Calculated properties

We ran DFT (PBEsol) on Mo3Ir (No. 223) (+2% strain along the [111] axis, no transverse cell relaxation) and found that its lowest optical phonon at the zone centre (negative if imaginary) is 83.24 cm⁻¹. When ordered MgSi0.5Ge0.5As2 (No. 82) is calculated with MACE-MPA-0 (machine-learned potential), the shear modulus (Hill average) is 22.13 GPa, the Young's modulus (Hill average) is 59.21 GPa, the highest zone-centre vibration of the computed cell is 359.2 cm⁻¹, the energy of mixing from MgSiAs2 and MgGeAs2 in the I-42d structure is -4.379 meV/atom, the Poisson's ratio (Hill average) is 0.338 and the longitudinal speed of sound in a polycrystal is 4.900 km/s. We ran DFT-LDA on LaScTa2O8 (No. 5) and found that its calculated band gap is 3.6 eV. We ran revPBE0 on InAl2GaBAs5 (No. 8) (+2% (001) biaxial strain) and found that its calculated band gap is 2.1 eV. When Ca2Si3O8 (No. 12) is calculated with HISS+SOC, the calculated band gap is 7.4 eV. We ran HSE12s on WPt5 (P-62m) and found that its volume is 15 Å³ per atom. When CaPdSi (No. 129) is calculated with r2SCAN meta-GGA, the volume is 20 Å³ per atom. We ran HSE06 hybrid DFT on Mo3As (No. 223) and found that its lowest optical phonon at the zone centre (negative if imaginary) is 100.7 cm⁻¹. When CsRbCaCl4 (No. 107) ((001) biaxial strain, ε∥ = +2.4%, ε⊥ = 0) is calculated with AM05, the energy relative to the unstrained cell is 4.761 meV/atom and the mean in-plane stress, positive in tension is 0.892 GPa. We ran r2SCAN meta-GGA on Mg4SSe2Te (P-4m2) and found that its volume is 27 Å³ per atom. When Nb (Im-3m) is calculated with DFT (PBEsol), the electron-phonon coupling constant λ is 1.410 and the electrons' mean free path at 300 K is 2.697 nm. When it is measured, the electron–phonon coupling constant is 1.04 (bcc, tunnelling, proximity electron tunneling spectroscopy). When BaSn2S3 (P-3m1) is calculated with r2SCAN meta-GGA, the hole mass (harmonic mean over directions) is 0.388 m_e. We ran SevenNet-l3i5 (machine-learned potential) on Ti3VC3N (No. 38) and found that its lowest optical phonon at the zone centre (negative if imaginary) is 145.9 cm⁻¹. We ran r²SCAN+D3(BJ)-ATM on Zr3S3Se2Te (Cm) (-0.75% biaxial strain in the (001) plane) (remark: doubtful: the gap is so narrow that the bands may be crossed or inverted) and found that its calculated smallest direct gap is 0.360 eV. We ran DFT-LDA on In2Ga2AsP3 (Pm) and found that its calculated band gap is 0.5 eV. When CoAu2CuSn2 (Immm) (+1.5% uniaxial strain along [100], other dimensions held) is calculated with DFT (PBEsol) (remark: not the ground state; without LO-TO splitting), the highest zone-center phonon is 192 cm⁻¹.